{"compound": "Zr3N2", "space_group": "Fddd", "method": "PBEsol, at 300 K with vibrations", "vibrationally corrected PBEsol equilibrium volume at 300 K [Å³ per atom]": 14.38}
{"compound": "manganosite (manganese(II) oxide)", "method": "r2SCAN+U", "computed smallest direct gap [eV]": 2.70}
{"compound": "BiAgLi2", "space_group": "#216", "method": "HSE06", "net magnetic moment μ [μB per atom]": 0.0}
{"compound": "Sr2AgPBr2", "space_group": "R-3m", "method": "r2SCAN+rVV10", "ΔEf [eV per atom]": -1.6}
{"compound": "Cu2YbSi2", "space_group": "#139", "method": "r2SCAN", "ΔEf [eV per atom]": -0.5}
{"compound": "CaZn2N2", "space_group": "P-3m1", "method": "DD-RSH-CAM with spin-orbit coupling", "computed band gap Eg [eV]": 2.1, "measured": "band gap = 1.9 eV (crystalline CaZn2N2, powder, 300 K, optical absorption)"}
{"compound": "GaBaGeH", "space_group": "#156", "method": "r2SCAN+rVV10", "mass density [g/cm3]": 5.57, "formation energy with respect to competing phases [meV atom⁻¹]": -38, "cohesion energy [eV per atom]": 3.55}
{"compound": "rhombohedral double perovskite TaBiBa2O6", "method": "r2SCAN, with polar phonons by Feynman's polaron", "electron large-polaron effective mass [mₑ]": 0.794}
{"compound": "Ga2Ag2Se3S", "space_group": "#5", "method": "HSE06", "computed band gap Eg [eV]": 1.6}
{"compound": "InLuF6", "space_group": "#225", "system": "gap: HSE06, wavelength: 300, thickness: 500", "method": "r2SCAN with independent particles and HSE06's gap, where absorption reaches 1 per μm", "remark": "by direct transitions alone, 0.21 eV above the indirect gap", "photon energy at which the absorption coefficient reaches 1 μm⁻¹ [eV]": 8.16}
{"compound": "HgCa3O4", "space_group": "#164", "system": "temperature: 300", "method": "Boltzmann equation in PET-MAD, on a structure that the potential relaxed and DFT didn't", "off-diagonal fraction κOD/κL at 300 K (phonon Boltzmann transport, MLFF) [%]": 4, "four-phonon scattering fraction for heat-carrying phonons at 300 K (BTE, MLIP) [%]": 5, "phonon mean free path at 50% cumulative lattice thermal conductivity at 300 K (BTE, machine-learning potential) [nm]": 20.7}
{"compound": "V2LuK2RbO8", "space_group": "#164", "method": "r2SCAN", "mean atomic volume [Å³ per atom]": 16}